When InGaAs<sub>2</sub> (indium gallium arsenide) [Pna2<sub>1</sub>, orthorhombic] is calculated with HSE06, the calculated direct band gap is 0.90 eV and the calculated E<sub>g</sub> (with SOC) is 0.77 eV. Experimentally, Ga0.5In0.5As (alloy, F-43m) has a band gap of 0.81 eV and a band gap of 0.72 eV (polycrystal, 300 K, direct, n = 5e16 to 2.5e18 cm-3, photoconductivity). When the (013) surface of Rb2AgVSe4 [Fddd] is calculated with r²SCAN+rVV10, the surface energy per unit area is 0.28 J/m². We ran r²SCAN+rVV10, without spin-orbit coupling, at 300 K on Ag2MgSn2Cl8 [Pnn2] and found that its electron density-of-states effective mass is 1.81 m_e and its density of states effective mass of holes m<sub>dh</sub> is 0.98 m_e. When Pt<sub>5</sub>Si<sub>4</sub> (platinum silicide) [I4/m, tetragonal] is calculated with r2SCAN, the average volume per atom is 16.7 Å³ per atom. We ran r²SCAN+U+rVV10 on GeWO5 [P4/n] and found that its theoretical density is 6.72 g/cc and its E<sub>hull</sub> (compound itself excluded from the hull) is 55 meV/atom. When LiCd<sub>2</sub>InTe<sub>4</sub> (lithium cadmium indium telluride) [I-4, tetragonal] is calculated with HSE06+D3, the average volume per atom is 32.0 Å³ per atom. We ran r²SCAN+D4 on V2Mo3Te10 [C2/m] and found that its net magnetization is 0.00 μB/atom. We ran HSEsol on Be<sub>2</sub>GaGe<sub>2</sub>N<sub>5</sub> [Cmc2<sub>1</sub>, orthorhombic] and found that its net magnetization is 0.00 μB/atom. When Cr<sub>4</sub>V<sub>16</sub>AsTe<sub>15</sub> [Pm, monoclinic] is calculated with r2SCAN, the ΔE<sub>f</sub> is -0.46 eV atom⁻¹. We ran r²SCAN+rVV10 on TaS [P4/nmm] and found that its average volume per atom is 15.5 Å³ per atom. We ran HSE06 on Sn3O4 [Pbcn] and found that its calculated direct band gap is 2.48 eV and its calculated E<sub>g</sub> (with SOC) is 2.37 eV. When Sn3O4 (phase not stated) is measured, the optical gap is 2.73 eV (microwave-hydrothermal flower-like microspheres). We ran HSE06 on InGaN2 [P-4m2] and found that its calculated direct band gap is 1.37 eV and its calculated E<sub>g</sub> (with SOC) is 1.36 eV. In the lab, In0.5Ga0.5N (alloy, wurtzite, P63mc) shows a band gap of 1.75 eV (film, 295 K, optical absorption). When Ru4GaAl4Ge [Pmm2] is calculated with r2SCAN, the shear modulus is 110 GPa and the Young's modulus E is 279 GPa. We ran r2SCAN on W<sub>4</sub>CuSi<sub>7</sub> (tungsten copper silicide) [P4mm, tetragonal] and found that its incompressibility is 228 GPa. We ran r2SCAN on U<sub>3</sub>Zr<sub>6</sub>C<sub>7</sub>N<sub>2</sub> [P-31m, trigonal] and found that its largest local moment is 1.29 μB, its magnetisation μ<sub>0M</sub> is 0.00 T, its abs(P(E<sub>F</sub>)) is 0.00 % and its energy advantage of parallel spin alignment over the best alternative arrangement is -7.7 meV per magnetic atom. When AlF<sub>3</sub> (aluminum fluoride) [Cmmm, orthorhombic] is calculated with HSE06, the calculated direct band gap is 10.61 eV. As measured, AlF3 (R-3c) has a band gap of 11.0 eV (approximate value).